B2 rubidium bromide, (110)-oriented surface, 8.6 Å thick film / hybrid DFT (HSE06) / electron affinity 1.3 eV
monoclinic indium gallium aluminum arsenide (InGaAlAs3) (Cm, #8), (010)-oriented surface, 8.3 Å thick film / HSE06@PBE / calculated band gap 1.8 eV
AlGaO3 (R3c) / DFT (r2SCAN) / calculated band gap 4.8 eV; vs expt.: AlGaO3 (alloy, R-3c): band gap = 6.45 eV (film, XPS energy-loss onset)
hexagonal indium monosulfide (P63/mmc, #194), two-dimensional structure, 1 ML / PBE+D3 / ionization energy 6.5 eV
orthorhombic MnLi2Na4BrCl7 (Pmm2, #25), two solute atoms near each other / DFT (r2SCAN) (remark: doubtful: it includes the strain energy of another functional's geometry) / interaction energy of the pair (negative for attraction) 0.018 eV
cadmium telluride, (110)-oriented surface, 9.3 Å thick film / DFT-PBEsol / ionization energy 5.3 eV; vs expt.: ionisation energy = 5.78 eV ((110) face, photothreshold)
tetragonal Rb3CsCl2Br2 (I4/mmm, #139) / PET-OMAD-S (machine-learned potential) / volume 39 Å³/atom
MoWN2 (P-6m2), Sn substituting for Mo (site 1 of 2), 16.7% Sn / DFT (LDA) / density of states within about 0.4 eV of the Fermi level 0.476 states/eV per atom
Ga3P2As (P3m1), (11-20) surface, 3.9 Å film / DFT (r2SCAN) / calculated band gap 2.1 eV
rhombohedral AlB3P2As2 (R3m, #160), neutral vacant Al site (VAl), cell size N_atoms = 32 / DFT (LDA) / calculated gap between filled and empty levels 0.000 eV
monoclinic Si6GeCSn4 (Pm, #6), substitutional Al impurity at the Si site (AlSi) (site 2 of 6), with 16.7% aluminum / DFT (r2SCAN) / density of states within about 0.4 eV of the Fermi level 0.192 states/eV per atom
trigonal ordered HgS0.5Se0.5 (P3m1, #156) / DFT-PBEsol / volume 27 Å³/atom
NbV (Pm-3m) / PET-OMat-S (machine-learned potential) / highest zone-centre vibration of the computed cell 233.4 cm⁻¹
tetragonal magnesia (I4/mmm, #139), substitutional N impurity at the O site (NO), biaxial ε∥ = +0.8% on (001), doping level 1/27 / DFT-PBE / lattice constant a 3.032 Å / lattice constant c 4.244 Å / mean distance from the doped site to its 6 nearest neighbours 2.152 Å / change in volume per atom 0.307 %
tetragonal MoGeSi (I4mm, #107), (110)-oriented surface, 11.5 Å thick film / DFT-PBEsol / surface energy 2.2 J/m2
tetragonal aluminum scandium gallium nitride (AlScGaN3) (I4mm, #107), (110)-oriented surface, 4.3 Å thick film / PW91 / electron affinity 2.9 eV